CoPtNi2 [P2/m] was studied in PET-OMat-S (machine-learned potential), where its volume equals 12.2 Å³ per atom. Co2AgPd [P-6m2] (1 + 1 superlattice) was studied in PBE+D2, where its volume equals 13.4 Å³ per atom. Within GGA-PBEsol, hexagonal Na3P is found to have a volume of 23.0 Å³ per atom. In the lab, it shows a volume of 23.32 Å³/atom (165 K, diffraction). Within GGA-PBEsol, MAX-phase Ti2AlN is found to have a volume of 12.9 Å³ per atom. La2AlGaO6 [P4/mmm, No. 123] (superlattice, 2/2 stacking) was studied in GGA-PBEsol, where its volume equals 11.2 Å³ per atom. Within revPBE, Pd is found to have a volume of 15.6 Å³ per atom. As measured, it has a volume of 14.75 Å³/atom (diffraction). InGaP2 [Pmc21] (1 + 1 superlattice) was studied in GGA-PBE, where its volume equals 23.5 Å³ per atom. NaCl-type CaSe was studied in SCAN, where its volume equals 26.1 Å³ per atom.